DFT (r2SCAN) predicts that CoSn2 (I4/mcm, No. 140) has an atomic volume of 18.0 A^3/atom. When it is measured, the volume is 18.42 Å³/atom (diffraction).
r2SCAN+rVV10 predicts that WSiAs (C2/m, No. 12) has an atomic volume of 16.1 A^3/atom.
DFT (r2SCAN) gives TiPt3 (Pmmn) an atomic volume of 15.1 A^3/atom. As measured, TiPt3 (P-3m1) has a volume of 14.61 Å³/atom (diffraction).
r2SCAN+rVV10 gives CaNiGe3 (I4mm, No. 107) an atomic volume of 17.9 A^3/atom.